| Crystal | Symmetry | System | expt. | Functional | Volume [Å³ per atom] |
|---|---|---|---|---|---|
| Al₂Mg₃O₆ | R3m | under 4 GPa pressure | - | PBE+D3 | 10.5 |
| AlGa₂In₃N₆ | P3m1 | - | - | PBE | 13.7 |
| AlInO₃ | Pm-3m | - | - | AM05 | 10.0 |
| Sn₃Si₅ | Cm | - | - | PET-OMat-S (machine-learned potential) | 25.5 |
| NbMnSi₂ | P2₁ | +1.6% uniaxial strain parallel to [010] | - | MACE-MPA-0 (machine-learned potential) | 14.5 |
| Pt₂Co₃Fe₅ | R-3m | - | - | PET-OMat-S (machine-learned potential) | 12.7 |
| Pb₂SiSe₄ | P2₁/c | +2% uniaxial strain parallel to [001] | unstrained Pb2SiSe4 (P21/c): volume 27.97 Å³/atom (diffraction) | PBE | 31.3 |
| Hf₂SrBaO₆ | P4/mmm | - | - | PBEsol | 14.0 |
| HfMoS₄ | Cmmm | - | - | PET-OMat-S (machine-learned potential) | 20.9 |
| Ag2CuSn | Pm | - | - | LDA | 16.5 |
| Sn2GeSiO8 | C2 | - | - | PBEsol | 15.8 |
| SnSi5C2 | Cm | - | - | GFN1-xTB (tight binding) | 17.1 |
| MgNiO2 | R-3m | - | - | MACE-MPA-0 (machine-learned potential) | 9.7 |
| WO₃ | Pm-3m | -4.5% uniaxial strain parallel to [001] | unstrained WO3 (P21/c): volume 13.22 Å³/atom (diffraction) | vdW-DF-cx | 13.4 |
| Sn2Sb2O5 | P-3m1 | - | - | rVV10 | 16.6 |
| Be12Ti | I4/mmm | - | - | PBE | 8.7 |